DFT results

Experiment gives CoFe (Pm-3m) a volume of 11.66 Å³/atom (diffraction).
Q: What does DFT-LDA give for B2 CoFe (Pm-3m, No. 221)?
A: The atomic volume is 10.6 A^3/atom.

Q: What does PET-OMat-S (machine-learned potential) give for a two-dimensional (2D) nanosheet of Mo2SeSTe2 (remark: doubtful: the cell and its end members may not have kept one structure)?
A: The alloy formation energy referenced to the corresponding MoSeTe and MoSTe sheets is -1.540 meV/atom.

Q: What does DFT (PBEsol) give for a neutral Ge vacancy (site 4 of 4) in Ge4SSe2Te (R3m, No. 160) (simulation box of 32 atoms)?
A: The calculated maximum gap around the Fermi energy is 0.561 eV and the calculated electronic gap between occupied and empty levels is 0.000 eV.

Q: What does PET-OMAD-S+D3(BJ) (machine-learned potential) give for a sheet of MoSeTe (R3m) (2 layers)?
A: The energy of cleavage is 1.04 J/m².

Task: estimate the DFT (PBE) result for MgCdZn2O4 (P3m1, No. 156).
Answer: average electron effective mass 0.15 m_0

Q: What does MS2 give for the (11-20) surface plane of NbS (niobium monosulfide) (P-6m2, No. 187) (9.8 Å thick film) (remark: doubtful: it includes the strain energy of another functional's geometry)?
A: The γ_surf is 1.32 J/m².

Task: estimate the DFT (PBE) result for a neutral Ta self-interstitial in TaC (tantalum carbide) (P6_3mc, No. 186) (supercell size: 32 atoms, chemical potential limit: Ta-rich) (remark: doubtful: it includes the strain energy of another functional's geometry).
Answer: defect formation energy 3.62 eV

Q: What does MS2 give for the (10-10) surface plane of wurtzite aluminum phosphide (10.1 Å thick film)?
A: The ionization potential (IP) is 5.98 eV.